Simulation summary

When InGa (I$\bar{4}$m2) (fixed PbGa cell) is calculated with DFT (PBE), the near-Fermi-level density of states (DOS, window half-width ≈ 0.2 eV) is 0.560 states/eV per atom and the average v$_{F}$ is 11.75 10⁵ m/s.
We ran DFT (PBEsol) on GaAlB$_{2}$N$_{4}$ (Amm2) (+2% uniaxial strain parallel to [100]) (remark: doubtful) and found that its conduction-band effective mass is 0.67 m_0.
When BaSr$_{2}$Ti$_{3}$O$_{9}$ (P4/mmm) is calculated with rigid-ion Morse (force field), the volume is 12.3 A^3/atom.
When bismuth trioxide (P$\bar{3}$m1) (at p = 3 GPa) is calculated with PBE+D4, the volume is 15.3 A^3/atom. Experiment gives Bi2O3 (P-421c) at ambient pressure a volume of 16.91 Å³/atom (diffraction).
We ran SCAN on Li$_{2}$NbBiO$_{6}$ (R$\bar{3}$) (ε$_{biax}$ = +0.75% in the (0001) plane) and found that its hole effective mass m$_{h}$* harmonically averaged over directions is 2.143 m_0.
When polar orthorhombic zirconium oxide is calculated with PET-MAD-S 1.6 (machine-learned potential), the volume is 11.4 A^3/atom. In experiments on ZrO2 (Pca21), the volume is 11.28 Å³/atom (diffraction).
When Ga$_{3}$InSb$_{4}$ (P3m1) is calculated with r2SCAN meta-GGA (remark: doubtful), the c$_{44}$ is 23.18 GPa, the VRH Poisson's ratio is 0.270, the Vickers hardness (empirical model) is 3.949 GPa, the polycrystalline longitudinal sound velocity is 3.872 km/s, the S-wave velocity of the polycrystalline material is 2.174 km/s and the Θ$_{D}$ (elastic) is 230.7 K.
We ran DFT (PBE) on CaFe$_{2}$AlC$_{3}$ (P6$_{3}$/mmc) and found that its largest on-site spin moment is 0.000 μ_B.
We ran DFT (PBE) on Ba$_{2}$ZrTiO$_{6}$ (P4/mmm) (at p = 6 GPa) and found that its calculated band gap is 1.96 eV. Measurements on Ba2ZrTiO6 (alloy, Pm-3m) at ambient pressure find a band gap of 3.3 eV (diffuse reflectance).
When In$_{4}$AlP$_{5}$ (Imm2) is calculated with DFT (PBE), the cell parameter a is 4.143 Å, the lattice constant b is 20.73 Å, the cell parameter along the c axis is 5.856 Å, the calculated density is 4.235 g/cm^3, the mean nearest-neighbor separation is 2.497 Å and the minimum first-shell coordination distance d$_{min}$ of In is 2.559 Å.
We ran PET-OMAD-S (machine-learned potential) on VSi$_{5}$C$_{6}$ (P$\bar{4}$m2) and found that its bulk modulus K is 210 GPa.
We ran WC on AuVOSe (Pmm2) and found that its near-Fermi-level density of states (DOS, window half-width ≈ 0.2 eV) is 0.591 states/eV per atom, its average v$_{F}$ is 3.171 10⁵ m/s, its spin polarization ratio near the Fermi energy is 31.62 % and its largest on-site spin moment is 0.718 μ_B.
We ran DFT (PBE) on L10 NiFe and found that its near-Fermi-level density of states (DOS, window half-width ≈ 0.2 eV) is 0.636 states/eV per atom, its average v$_{F}$ is 4.843 10⁵ m/s, its spin polarization ratio near the Fermi energy is -51.57 % and its largest on-site spin moment is 2.834 μ_B. When Fe0.5Ni0.5 (alloy, Fm-3m) is measured, the ordered moment is 2.6 μB (for Fe, neutron diffraction and magnetometry).
When SnZn$_{4}$S$_{3}$Se$_{2}$ (R3m) is calculated with HSE06 hybrid DFT, the calculated band gap is 0.65 eV.
When GaAlN2 (Pmc21) (-3% uniaxial strain along [010], other dimensions held) is calculated with DFT (PBEsol), the lowest q = 0 optical phonon frequency ν$_{opt}$ (minus sign if imaginary) is 142.0 cm⁻¹, the average ε$_{∞}$ is 5.094 and the n$_{avg}$ (long-wavelength limit, mean over directions) is 2.257. Experiment gives Al0.5Ga0.5N (alloy, P63mc) an electronic permittivity of 4.4 (film, in the basal plane, infrared ellipsometry).
We ran r2SCAN meta-GGA on HfTa2O6 (P-3m1) (remark: doubtful: it includes the strain energy of another functional's geometry) and found that its formation energy is -2.98 eV/atom.